hexagonal N4 Nb2 Ta1 Zr1 [No. 187], +3% uniaxial strain along [0001] / r2SCAN meta-GGA / volume: 11.2 Å^3/atom
TiTaAl6 [Cmmm], -1.5% biaxial strain in the (010) plane / r2SCAN meta-GGA / volume: 15.3 Å^3/atom
tetragonal Al1 Nb1 O6 Sr2 [No. 123], +1.6% biaxial strain in the (001) plane / optB88-vdW / volume: 12.5 Å^3/atom
Heusler LiAg$_{2}$In / DFT (PBEsol) / volume: 17.2 Å^3/atom [measured: volume = 17.72 Å³/atom (diffraction)]
orthorhombic As1 B1 [No. 42] / GFN1-xTB (tight binding) / volume: 17.6 Å^3/atom [measured: As1 B1 (F-43m): volume = 13.63 Å³/atom (diffraction)]
hexagonal O4 Si1 Ti1 [No. 187], +1% uniaxial strain along [1-100] / DFT-LDA / volume: 20.1 Å^3/atom
trigonal Hg4 S3 Te5 Zn4 [No. 156], +1.2% uniaxial strain along [1-100] / PET-MAD-S 1.6+D3(BJ) (machine-learned potential) / volume: 27.9 Å^3/atom
trigonal Ba1 O9 Sr2 Ti3 [No. 164] / DFT (PBEsol) / volume: 12.1 Å^3/atom
orthorhombic Ca1 Co5 Ni5 Zr1 [No. 35] / DFT-LDA / volume: 12.3 Å^3/atom
CoCuSn2 [P-3m1], -0.5% biaxial strain in the (11-20) plane / DFT (PBEsol) / volume: 17.2 Å^3/atom
cubic Ge1 Ta1 [No. 216] / DFT (PBE) / volume: 25.0 Å^3/atom
rhombohedral Ba2 Br1 N1 [No. 166] / DFT (PBEsol) / volume: 28.7 Å^3/atom